When O5VW in C2/c, monoclinic is calculated with PET-OMat-S (machine-learned potential), the arithmetic mean of the Voigt and Reuss shear moduli is 33.33 GPa, the Young's modulus (Voigt–Reuss–Hill average) is 84.62 GPa, the maximum phonon frequency at Γ (simulation cell) is 988.9 cm⁻¹, the isotropic Poisson ratio (VRH) is 0.270, the longitudinal sound velocity vl (polycrystalline) is 4.681 km s⁻¹ and the transverse acoustic velocity vT in polycrystalline form is 2.630 km s⁻¹.
We ran PET-OMAD-S (machine-learned potential) on AlBInP3 in P3m1, trigonal and found that its arithmetic mean of the Voigt and Reuss shear moduli is 31.71 GPa, its Young's modulus (Voigt–Reuss–Hill average) is 84.59 GPa, its C11 is 122.2 GPa, its C12 is 52.59 GPa, its C13 is 57.24 GPa and its C33 is 207.6 GPa.
When Ni2PtRh5 in Cm, monoclinic is calculated with PET-OMat-S (machine-learned potential), the arithmetic mean of the Voigt and Reuss shear moduli is 111.4 GPa, the Young's modulus (Voigt–Reuss–Hill average) is 286.8 GPa, the maximum phonon frequency at Γ (simulation cell) is 246.0 cm⁻¹, the isotropic Poisson ratio (VRH) is 0.287, the longitudinal sound velocity vl (polycrystalline) is 5.427 km s⁻¹ and the transverse acoustic velocity vT in polycrystalline form is 2.968 km s⁻¹.
When Ca3PSb2 in P63, hexagonal is calculated with PET-OMat-S (machine-learned potential), the arithmetic mean of the Voigt and Reuss shear moduli is 19.13 GPa, the Young's modulus (Voigt–Reuss–Hill average) is 49.65 GPa, the maximum phonon frequency at Γ (simulation cell) is 272.1 cm⁻¹, the mixing enthalpy with respect to P-62m CaP and P-62m CaSb is 53.15 meV/atom, the isotropic Poisson ratio (VRH) is 0.297 and the longitudinal sound velocity vl (polycrystalline) is 4.278 km s⁻¹.
When Ag3AuS2 in Ibam, orthorhombic is calculated with PET-OMAD-S (machine-learned potential) (remark: doubtful: it relaxed to a cell whose proportions differ from the given one's by over 8%), the arithmetic mean of the Voigt and Reuss shear moduli is 5.40 GPa, the Young's modulus (Voigt–Reuss–Hill average) is 15.67 GPa, the isotropic Poisson ratio (VRH) is 0.451, the longitudinal sound velocity vl (polycrystalline) is 2.637 km s⁻¹, the transverse acoustic velocity vT in polycrystalline form is 0.786 km s⁻¹ and the ΘD (elastic) is 100.8 K.
We ran PET-OMat-S (machine-learned potential) on Nb2Ni9Ti4 in Cm, monoclinic and found that its arithmetic mean of the Voigt and Reuss shear moduli is 54.08 GPa, its Young's modulus (Voigt–Reuss–Hill average) is 146.5 GPa, its maximum phonon frequency at Γ (simulation cell) is 280.9 cm⁻¹, its mixing enthalpy with respect to C2/m Ti2Ni3 and C2/m Nb2Ni3 is 2.394 meV/atom, its isotropic Poisson ratio (VRH) is 0.354 and its longitudinal sound velocity vl (polycrystalline) is 5.601 km s⁻¹.
When AgCuAl in P21/m is calculated with EAM (force field), the arithmetic mean of the Voigt and Reuss shear moduli is 29.77 GPa, the Young's modulus (Voigt–Reuss–Hill average) is 81.96 GPa, the isotropic Poisson ratio (VRH) is 0.377, the longitudinal sound velocity vl (polycrystalline) is 4.611 km s⁻¹, the transverse acoustic velocity vT in polycrystalline form is 2.050 km s⁻¹ and the ΘD (elastic) is 276.2 K.
When Ag5Ga6Mg in C2/m, monoclinic is calculated with PET-OMAD-S (machine-learned potential), the arithmetic mean of the Voigt and Reuss shear moduli is 18.19 GPa, the Young's modulus (Voigt–Reuss–Hill average) is 50.58 GPa, the isotropic Poisson ratio (VRH) is 0.391, the longitudinal sound velocity vl (polycrystalline) is 3.531 km s⁻¹, the transverse acoustic velocity vT in polycrystalline form is 1.496 km s⁻¹ and the ΘD (elastic) is 196.9 K.
When Ag4AlAu5 in P4/mmm, tetragonal is calculated with EAM (force field) (remark: doubtful: it relaxed to a cell whose proportions differ from the given one's by over 8%), the arithmetic mean of the Voigt and Reuss shear moduli is 32.63 GPa, the Young's modulus (Voigt–Reuss–Hill average) is 90.43 GPa, the C11 is 200.2 GPa, the C12 is 95.00 GPa, the C13 is 116.2 GPa and the C33 is 142.1 GPa.
We ran PET-OMAD-S (machine-learned potential) on BrCClN2Pb2 in Cm, monoclinic and found that its arithmetic mean of the Voigt and Reuss shear moduli is 12.99 GPa, its Young's modulus (Voigt–Reuss–Hill average) is 34.50 GPa, its maximum phonon frequency at Γ (simulation cell) is 1934 cm⁻¹, its mixing enthalpy with respect to C2/m Pb2CN2Cl2 and C2/m Pb2CN2Br2 is 2.722 meV/atom, its isotropic Poisson ratio (VRH) is 0.328 and its longitudinal sound velocity vl (polycrystalline) is 2.869 km s⁻¹.
When AlIn2Se2Te in Cm, monoclinic is calculated with MACE-MPA-0+D3(BJ) (machine-learned potential), the arithmetic mean of the Voigt and Reuss shear moduli is 13.69 GPa, the Young's modulus (Voigt–Reuss–Hill average) is 34.89 GPa, the maximum phonon frequency at Γ (simulation cell) is 329.0 cm⁻¹ and the isotropic Poisson ratio (VRH) is 0.275.
We ran r2SCAN+rVV10 on CrCu2S4 in P-42m, tetragonal and found that its arithmetic mean of the Voigt and Reuss shear moduli is 18.50 GPa, its Young's modulus (Voigt–Reuss–Hill average) is 46.69 GPa, its C11 is 119.2 GPa, its C12 is 18.15 GPa, its C13 is 9.25 GPa and its C33 is 34.33 GPa.
When Ni3Pt2Si2 in C2/m, monoclinic is calculated with SevenNet-0 (machine-learned potential), the arithmetic mean of the Voigt and Reuss shear moduli is 45.24 GPa, the Young's modulus (Voigt–Reuss–Hill average) is 126.1 GPa, the isotropic Poisson ratio (VRH) is 0.393, the longitudinal sound velocity vl (polycrystalline) is 4.697 km s⁻¹, the transverse acoustic velocity vT in polycrystalline form is 1.969 km s⁻¹ and the ΘD (elastic) is 284.5 K.
When Mn3Fe4 in C2/m is calculated with MEAM (force field), the arithmetic mean of the Voigt and Reuss shear moduli is 72.53 GPa, the Young's modulus (Voigt–Reuss–Hill average) is 187.0 GPa, the isotropic Poisson ratio (VRH) is 0.289, the longitudinal sound velocity vl (polycrystalline) is 5.636 km s⁻¹, the transverse acoustic velocity vT in polycrystalline form is 3.071 km s⁻¹ and the ΘD (elastic) is 445.8 K.
We ran MACE-MPA-0 (machine-learned potential) on Sc2NiIn in P4/mmm and found that its arithmetic mean of the Voigt and Reuss shear moduli is 39.78 GPa, its Young's modulus (Voigt–Reuss–Hill average) is 102.3 GPa, its C11 is 130.1 GPa, its C12 is 44.14 GPa, its C13 is 65.38 GPa and its C33 is 108.5 GPa.
When Au2Ba2OSr2 in I4/mmm, tetragonal is calculated with MACE-MPA-0 (machine-learned potential), the arithmetic mean of the Voigt and Reuss shear moduli is 9.31 GPa, the Young's modulus (Voigt–Reuss–Hill average) is 25.25 GPa, the C11 is 55.17 GPa, the C12 is 16.39 GPa, the C13 is 21.82 GPa and the C33 is 36.86 GPa.
We ran PET-MAD-S 1.6 (machine-learned potential) on Os3RuTa4 in C2, monoclinic and found that its arithmetic mean of the Voigt and Reuss shear moduli is 91.94 GPa, its Young's modulus (Voigt–Reuss–Hill average) is 239.8 GPa, its maximum phonon frequency at Γ (simulation cell) is 191.8 cm⁻¹, its mixing enthalpy with respect to Imma TaRu and Imma TaOs is -6.690 meV/atom, its isotropic Poisson ratio (VRH) is 0.304 and its longitudinal sound velocity vl (polycrystalline) is 4.244 km s⁻¹.
When InOSc in R-3m, rhombohedral is calculated with MACE-MPA-0 (machine-learned potential) (remark: doubtful: the cell is unstable against strain in DFT), the arithmetic mean of the Voigt and Reuss shear moduli is 25.17 GPa, the Young's modulus (Voigt–Reuss–Hill average) is 67.53 GPa, the C11 is 123.1 GPa, the C12 is 69.13 GPa, the C13 is 43.70 GPa and the C33 is 93.41 GPa.
When CuMnBiSe3 in P21/m is calculated with DFT-PBEsol (remark: not the ground state), the arithmetic mean of the Voigt and Reuss shear moduli is 20.20 GPa, the Young's modulus (Voigt–Reuss–Hill average) is 53.85 GPa, the maximum site-projected spin moment is 4.085 Bohr magnetons, the isotropic Poisson ratio (VRH) is 0.333, the longitudinal sound velocity vl (polycrystalline) is 3.308 km s⁻¹ and the transverse acoustic velocity vT in polycrystalline form is 1.656 km s⁻¹.
We ran PET-OMat-S (machine-learned potential) on Pt8Ru in I4/mmm, tetragonal and found that its arithmetic mean of the Voigt and Reuss shear moduli is 65.46 GPa, its Young's modulus (Voigt–Reuss–Hill average) is 179.9 GPa, its C11 is 330.6 GPa, its C12 is 175.7 GPa, its C13 is 209.6 GPa and its C33 is 296.2 GPa.
We ran SevenNet-0 (machine-learned potential) on MgMnNi2N in P4/mmm and found that its arithmetic mean of the Voigt and Reuss shear moduli is 34.52 GPa, its Young's modulus (Voigt–Reuss–Hill average) is 95.64 GPa, its C11 is 155.7 GPa, its C12 is 114.8 GPa, its C13 is 111.9 GPa and its C33 is 314.6 GPa.
We ran PET-OMat-S (machine-learned potential) on In3Ti2 in P4/m, tetragonal and found that its arithmetic mean of the Voigt and Reuss shear moduli is 44.75 GPa, its Young's modulus (Voigt–Reuss–Hill average) is 114.1 GPa, its C11 is 136.7 GPa, its C12 is 51.22 GPa, its C13 is 67.33 GPa and its C33 is 115.1 GPa.
When CaCu3GeO12Si3 in R-3, rhombohedral is calculated with B3LYP, the arithmetic mean of the Voigt and Reuss shear moduli is 164.0 GPa, the Young's modulus (Voigt–Reuss–Hill average) is 403.5 GPa, the maximum site-projected spin moment is 0.726 Bohr magnetons, the mixing enthalpy with respect to Im-3 CaCu3Ge4O12 and Im-3 CaCu3Si4O12 is 6.256 meV/atom, the isotropic Poisson ratio (VRH) is 0.230 and the longitudinal sound velocity vl (polycrystalline) is 9.247 km s⁻¹.
When RbInBr2 in C2/c is calculated with MACE-MPA-0 (machine-learned potential) (remark: doubtful: it relaxed to a cell whose proportions differ from the given one's by over 8%), the arithmetic mean of the Voigt and Reuss shear moduli is 4.31 GPa, the Young's modulus (Voigt–Reuss–Hill average) is 11.24 GPa, the maximum phonon frequency at Γ (simulation cell) is 92.74 cm⁻¹, the isotropic Poisson ratio (VRH) is 0.305, the longitudinal sound velocity vl (polycrystalline) is 2.080 km s⁻¹ and the transverse acoustic velocity vT in polycrystalline form is 1.102 km s⁻¹.
When AsCuIn2Te2 in I-4m2, tetragonal is calculated with DFT-PBEsol, the arithmetic mean of the Voigt and Reuss shear moduli is 22.12 GPa, the Young's modulus (Voigt–Reuss–Hill average) is 58.11 GPa, the C11 is 86.45 GPa, the C12 is 27.52 GPa, the C13 is 42.27 GPa and the C33 is 70.71 GPa.
When Na2PbI4 in Cmmm is calculated with PET-OMat-S (machine-learned potential), the arithmetic mean of the Voigt and Reuss shear moduli is 6.02 GPa, the Young's modulus (Voigt–Reuss–Hill average) is 14.82 GPa and the isotropic Poisson ratio (VRH) is 0.230.
When Mo3Ta4 in R-3m, rhombohedral is calculated with SevenNet-l3i5 (machine-learned potential), the arithmetic mean of the Voigt and Reuss shear moduli is 48.82 GPa, the Young's modulus (Voigt–Reuss–Hill average) is 136.5 GPa, the C11 is 300.1 GPa, the C12 is 202.4 GPa, the C13 is 185.1 GPa and the C33 is 275.2 GPa.
When C2Cr3 in R-3c, rhombohedral is calculated with MACE-MPA-0 (machine-learned potential), the arithmetic mean of the Voigt and Reuss shear moduli is 105.7 GPa, the Young's modulus (Voigt–Reuss–Hill average) is 283.2 GPa, the C11 is 391.9 GPa, the C12 is 236.1 GPa, the C13 is 231.3 GPa and the C33 is 477.4 GPa. Measurements on C2Cr3 (Pnma) find a shear modulus of 182 GPa (polycrystal, ultrasonic interferometry). Measurements on C2Cr3 (orthorhombic, Pnma) find a Young's modulus of 370 GPa.
We ran SevenNet-l3i5 (machine-learned potential) on Mg2O3Sr in Immm, orthorhombic and found that its arithmetic mean of the Voigt and Reuss shear moduli is 65.38 GPa, its Young's modulus (Voigt–Reuss–Hill average) is 163.1 GPa, its isotropic Poisson ratio (VRH) is 0.247, its longitudinal sound velocity vl (polycrystalline) is 6.937 km s⁻¹, its transverse acoustic velocity vT in polycrystalline form is 4.019 km s⁻¹ and its ΘD (elastic) is 570.8 K.
We ran DFT-PBEsol on HgMgSTe3Zn2 in Amm2, orthorhombic and found that its arithmetic mean of the Voigt and Reuss shear moduli is 17.14 GPa, its Young's modulus (Voigt–Reuss–Hill average) is 45.88 GPa, its maximum phonon frequency at Γ (simulation cell) is 302.7 cm⁻¹, its mixing enthalpy with respect to Amm2 MgZn3STe3 and Amm2 MgHg3STe3 is -11.84 meV/atom, its isotropic Poisson ratio (VRH) is 0.338 and its longitudinal sound velocity vl (polycrystalline) is 3.531 km s⁻¹.
When wolframite-type GaO4Ta is calculated with MACE-MPA-0 (machine-learned potential), the arithmetic mean of the Voigt and Reuss shear moduli is 81.21 GPa, the Young's modulus (Voigt–Reuss–Hill average) is 212.6 GPa and the isotropic Poisson ratio (VRH) is 0.309.
When AgAlCuGaSe4 in Pm, monoclinic is calculated with DFT-PBEsol, the arithmetic mean of the Voigt and Reuss shear moduli is 21.36 GPa, the Young's modulus (Voigt–Reuss–Hill average) is 57.81 GPa, the maximum phonon frequency at Γ (simulation cell) is 363.8 cm⁻¹, the mixing enthalpy with respect to Amm2 AgCuAl2Se4 and Amm2 AgCuGa2Se4 is 0.926 meV/atom, the isotropic Poisson ratio (VRH) is 0.353 and the longitudinal sound velocity vl (polycrystalline) is 4.201 km s⁻¹.